First-principles data

Within PET-OMAD-S (machine-learned potential), hexagonal tungsten gallium carbide (W2GaC) [P6_3/mmc] is found to have a Hill shear modulus of 78.15 GPa, a modulus of elasticity (Hill average) of 207.7 GPa, a second-order elastic constant C11 of 265.8 GPa, a second-order elastic constant C12 of 144.0 GPa, a second-order elastic constant C13 of 178.1 GPa and a second-order elastic constant C33 of 305.6 GPa.
When Nb3Ge (Pm-3n) is measured, the volume is 17.25 Å³/atom (diffraction). Within PET-MAD-S 1.6 (machine-learned potential), A15 niobium-germanium is found to have an average volume per atom of 17.2 Å3/atom.
Ag2AlBSe4 [I-4] was studied in r²SCAN-L, where its calculated min. direct gap equals 1.645 eV.
FeCo2Ni [I-4m2] (+0.8% biaxial strain in the (001) plane) was studied in MEAM (force field), where its E(ε) − E(0) equals 1.163 meV/atom and its mean biaxial stress (tension positive) equals 2.021 GPa.
Within r²SCAN, trigonal molybdenum chromium ruthenium nitride (Mo2CrRuN4) [P-3m1] (P-3m1 ordering, 9% unlike pairs) is found to have a near-Fermi-level density of states (DOS, window half-width ≈ 0.4 eV) of 0.676 states/eV per atom and a ΔE relative to the P-3m1 ordered structure (18% unlike pairs) of 100.2 meV/atom.
Within HSE06, trigonal intermetallic Nb3Ru2Mo4 [P-3m1] (remark: doubtful) is found to have a near-Fermi-level density of states (DOS, window half-width ≈ 0.2 eV) of 0.755 states/eV per atom.
Within r²SCAN, hexagonal intermetallic FeCo3Ni3 [P6_3/m] ((0001) in-plane biaxial strain of -2.4%) is found to have a near-Fermi-level density of states (DOS, window half-width ≈ 0.4 eV) of 0.634 states/eV per atom, an electron spin polarization in an energy window around E_F of -58.24 %, a largest local spin magnetic moment μ_spin of 2.940 μ_B, an E(ε) − E(0) of 19.78 meV/atom and a mean biaxial stress (tension positive) of -13.05 GPa.
In the lab, unstrained Ni0.5Pt0.5 (alloy, Fm-3m) shows an ordered moment of 0.28 μB (for Ni, magnetic diffuse neutron scattering). Within GGA-PBEsol, PtNi [Pmmn] (-1% uniaxial strain along [001]) is found to have a near-Fermi-level density of states (DOS, window half-width ≈ 0.2 eV) of 1.500 states/eV per atom, an electron spin polarization in an energy window around E_F of -56.25 %, a largest local spin magnetic moment μ_spin of 0.731 μ_B, a magnetocrystalline anisotropy energy (positive for an easy axis) of 0.587 meV/atom, a volumetric magnetocrystalline anisotropy K_mc (positive for easy axis, negative for easy plane) of 7.292 MJ/m³ and an element-resolved orbital moment for the most magnetic element of 0.023 μ_B.
trigonal Mg2SiS4 [P-3m1] was studied in MACE-MPA-0 (machine-learned potential), where its formation enthalpy equals -1.11 eV atom⁻¹.
Within GGA-PBEsol, orthorhombic aluminum bismuth sulfide (AlBiS) [Cmc2_1] ((001) in-plane biaxial strain of -3%) is found to have an average volume per atom of 25.6 Å3/atom.
Within MACE-MPA-0+D3(BJ) (machine-learned potential), monoclinic PtSnS2Se2 [Pm] (remark: doubtful: it relaxed to a cell whose proportions differ from the given one's by over 8%) is found to have an average volume per atom of 22.3 Å3/atom.
Within r²SCAN, hexagonal titanium vanadium aluminum carbide (TiV2AlC2) [P6_3/mmc] is found to have a compression modulus of 200 GPa.
tetragonal ordered NiIrGe0.5Si0.5 [P4/mmm] was studied in WC, where its near-Fermi-level density of states (DOS, window half-width ≈ 0.4 eV) equals 0.665 states/eV per atom.
Within MS1, tetragonal titanium tantalum vanadium nitride (Ti2TaVN2) [P4mm] is found to have a near-Fermi-level density of states (DOS, window half-width ≈ 0.2 eV) of 0.469 states/eV per atom.
Within evGW0@r²SCAN, orthorhombic ordered Ba0.5Sr0.5Al2Se2Te2 [C222] is found to have a calculated min. direct gap of 4.005 eV and an optical transition energy (median) of 6.787 eV.
Within HSE06, hexagonal Al3MnY3SiGe [P-6] (ferromagnetic (0001) planes stacked antiferromagnetically) is found to have a near-Fermi-level density of states (DOS, window half-width ≈ 0.4 eV) of 0.255 states/eV per atom and a largest local spin magnetic moment μ_spin of 3.729 μ_B.